Calculated properties

cubic Ta₃Ir₄HfBa₈O₂₄ (Pm3̄m, #221) by DFT (r2SCAN) => incompressibility 187 GPa
tetragonal Pt₈PTe₇ (P4̄m2, #115) by DFT (r2SCAN) => incompressibility 94 GPa
monoclinic Al₆Ag₂AsP₃S₄ (Pm, #6) by DFT (r2SCAN) => incompressibility 76 GPa
T′-phase CuPr₂O₄ by DFT (r2SCAN) => incompressibility 146 GPa; vs experimental value: bulk modulus 165 GPa (powder, 30 K, X-ray diffraction under pressure)
pyrochlore Ru₂Bi₂O₇ by DFT (PBEsol) => incompressibility 194 GPa
orthorhombic Bi₃SbS₆ (Pmc2₁, #26) by r2SCAN+D4 => incompressibility 31 GPa
Li2Ga (P6/mmm) by DFT (r2SCAN) => incompressibility 36 GPa
W2NiB2 (Immm) by DFT (r2SCAN) => incompressibility 348 GPa
monoclinic KS₉ (C2/c, #15) by r2SCAN+rVV10 => incompressibility 12 GPa
triclinic Mo₃ZnF₂₀ (P1̄, #2) by r2SCAN+U+rVV10 => incompressibility 18 GPa
hexagonal NbRaO₃ (P6₃/mmc, #194) by r2SCAN+rVV10 => incompressibility 134 GPa
orthorhombic InNi₂Th₂ (Cmmm, #65) by DFT (r2SCAN) => incompressibility 95 GPa
monoclinic AlNd₂N₃ (C2/c, #15) by DFT (r2SCAN) => incompressibility 145 GPa
hexagonal WMgN₂ (P6̄m2, #187) by DFT (r2SCAN) => incompressibility 276 GPa
monoclinic Zn₇Hg₇GdLiSe₈S₈ (Cm, #8) by r2SCAN+rVV10 => incompressibility 58 GPa
Mn8Co13Sb8 (R3m) by DFT (r2SCAN) => incompressibility 159 GPa
triclinic (NH₄)₂Cd(NH₃)₂(C₂O₄)Cl₂ (P1̄, #2) by r2SCAN+rVV10 => incompressibility 13 GPa
trigonal Sn₂PtNi (P3̄m1, #164) by DFT (r2SCAN) => incompressibility 134 GPa
CuAlO2 (Pna21) by DFT (r2SCAN) => incompressibility 119 GPa; vs experimental value: CuAlO2 (R-3m): bulk modulus 200 GPa (high-pressure X-ray diffraction)
monoclinic V₄AlMg₄LiO₁₀ (C2/m, #12) by r2SCAN+U => incompressibility 171 GPa
cubic IrBa₂NaO₆ (Fm3̄m, #225) by DFT (r2SCAN) => incompressibility 93 GPa
Bi(HSeO3)(SeO3) (Cc) by r2SCAN+rVV10 => incompressibility 28 GPa
monoclinic Cu₂AgO₄ (P2₁, #4) by DFT (r2SCAN) => incompressibility 98 GPa
bismuthinite (Bi2S3) (Pnma) by r2SCAN+rVV10 => incompressibility 36 GPa; vs experimental value: bulk modulus 38.9 GPa (powder, pressure-volume equation of state)
rhombohedral Bi₂Zr₃N₂ (R3̄m, #166) by DFT (r2SCAN) => incompressibility 53 GPa
rhombohedral Zr₂MgN (R3̄m, #166) by DFT (r2SCAN) => incompressibility 97 GPa
trigonal MgTm₂CS₂ (P3̄m1, #164) by r2SCAN+rVV10 => incompressibility 109 GPa
SrCaSi (Pnma) by r2SCAN+rVV10 => incompressibility 38 GPa
tetragonal TiCo₁₆Zn₁₅S₃₂ (P4̄, #81) by DFT (r2SCAN) => incompressibility 75 GPa
cubic HfCu₃LiTe₄ (P4̄3m, #215) by DFT (r2SCAN) => incompressibility 40 GPa
ScTaC2 (P63/mmc) by DFT (r2SCAN) => incompressibility 241 GPa
Ti7N6 (R-3) by DFT (r2SCAN) => incompressibility 256 GPa